DFT results

According to DFT-PBE, O6SbY3 [R3] (remark: doubtful) has an effective mass of electrons of 1.68 m_0. According to PBE+U, Eu3Fe6Ga2 [Im-3m] has a total magnetic moment per atom of 0.79 μB per atom. At the DFT-r2SCAN level, ordered TiSSe0.5Te0.5 [P3m1] shows a mean density of states in a window of roughly ±0.4 eV centred on E_F of 0.517 states/eV per atom. According to DFT-PBEsol, a two-dimensional crystal of BrNTi has an EA of 5.77 eV. According to DFT-r2SCAN, α-HgS (-3% biaxial strain parallel to (0001), zero out-of-plane strain) has a directionally averaged hole effective mass (harmonic mean) of 1.339 m_0. According to AM05+SOC, rock-salt InN [Fm-3m] has a mean density of states in a window of roughly ±0.2 eV centred on E_F of 0.068 states/eV per atom. At the PET-OMat-S (machine-learned potential) level, InN4Sc2Y [P1] shows a minimum optical phonon frequency ω_min at the Γ point (imaginary modes negative) of 121.7 cm⁻¹. At the RPBE level, GeSiTa [I4mm] shows a volume of 15.9 A^3/atom. According to PBE0@PBE, tetragonal GeS2 [I-42d] (-0.5% biaxial strain in the (110) plane) has a calculated band gap of 4.13 eV. As measured, unstrained GeS2 (amorphous) has an optical gap of 3.2 eV (298 K, approximate). According to HSE06@PBE, beta-N4Si3 [P63/m] has a calculated direct band gap of 6.034 eV. Experiment gives N4Si3 (c (cubic), Fd-3m) a band gap of 4.8 eV. At the DFT-PBE level, ordered WS0.25Se1.75 [P3m1] ((0001) plane strained biaxially by -2.4%) (remark: doubtful) shows a directionally averaged hole effective mass (harmonic mean) of 0.689 m_0. According to DFT-PBEsol, β-Ag2Te [P21/c] ((001) plane strained biaxially by +1.5%) has a volume of 22.1 A^3/atom. Measurements on unstrained Ag2Te (P21/c) find a volume of 22.56 Å³/atom (297 K, diffraction). At the DFT-PBE level, Ag6Co5Cu [P3m1] ((10-10) plane strained biaxially by -2.4%) shows a total magnetic moment per atom of 0.72 μB per atom. According to RPBE+D3, SnSiC2 [P3m1] (-2.25% biaxial strain in the (0001) plane, other dimensions held) has an elastic strain energy of 18.54 meV per atom and a mean in-plane stress (negative in compression) of -10.23 GPa. At the DFT-PBE level, GePb3Sn2 [P3m1] (at 2 GPa) shows a volume of 35.6 A^3/atom. According to DFT-PBEsol, N2NbZr [P4/mmm] has a calculated band gap of 0.00 eV. According to DFT-r2SCAN, CaPd2Si2 [I4/mmm] (at 6 GPa) has a mean density of states in a window of roughly ±0.2 eV centred on E_F of 0.490 states/eV per atom. At the DFT-PBE level, ordered Ge0.625Si0.375 [Cm] ((001) plane strained biaxially by -1.5%) shows an elastic strain energy of 5.281 meV per atom and a mean in-plane stress (negative in compression) of -2.549 GPa. According to DFT (LDA), Al2InGaO6 [P-3m1] (+2.25% uniaxial strain along [0001]) has a calculated direct band gap of 2.918 eV. According to PW91+SOC, a two-dimensional crystal of MoO3 (in-plane uniaxial ε = +1%, ⊥ shortest lattice translation) has an EA of 6.59 eV. At the rev-vdW-DF2 level, Ru2Si [P63/mmc] (at 16 GPa) shows a volume of 12.6 A^3/atom. At the DFT (LDA) level, HfO8SiSn2 [Cmm2] (uniaxial [010] strain of -2.25%) shows a directionally averaged hole effective mass (harmonic mean) of 1.663 m_0. According to DFT-PBEsol, W3Mo2Si10 [C2/m] (+0.5% uniaxial strain along [001]) has a lattice constant a of 8.444 Å, a lattice parameter b of 3.195 Å, a cell length c of 15.08 Å, a crystallographic density D_x of 8.471 g/cc, a nearest-neighbor distance averaged over all atoms of 2.590 Å and a distance from silicon to the closest atom in its first coordination shell of 2.579 Å. According to DFT-PBEsol, PdAu [R-3m] (-1% biaxial strain in the (10-10) plane) has a calculated band gap of 0.00 eV. At the B3LYP level, ordered CdS0.5Te0.5 [P3m1] ((0001) plane strained biaxially by +1.5%) shows a calculated direct band gap of 1.314 eV. At the DFT-r2SCAN level, Br6K2Se [Fm-3m] (+1% uniaxial deformation along [110], cell otherwise fixed) shows an elastic strain energy of 0.190 meV per atom and a uniaxial stress (tension positive) of 0.252 GPa. According to DFT-PBEsol, spinel In2O4Zn [Fd-3m] ((001) plane strained biaxially by +1%) has a calculated direct band gap of 1.032 eV. According to DFT-r2SCAN, A15 V3Ge [Pm-3n] (+3% uniaxial strain along [111]) has a calculated band gap of 0.00 eV. In the lab, unstrained V3Ge (Pm-3n) shows a band gap of 0 eV (a metal, no gap). At the DFT-PBE level, Al3BIn2N6 [Cm] (remark: doubtful) shows a directionally averaged hole effective mass (harmonic mean) of 1.032 m_0. At the DFT-PBEsol level, Ba4HfO6 [R-3c] shows a calculated direct band gap of 3.033 eV. At the GW (G₀W₀@PBE) level, ordered Na0.5Li0.5NbO3 [R3] shows a calculated band gap of 4.62 eV. At the DFT (LDA) level, Nb8N5 [P4/mmm] shows a mean density of states in a window of roughly ±0.4 eV centred on E_F of 0.562 states/eV per atom.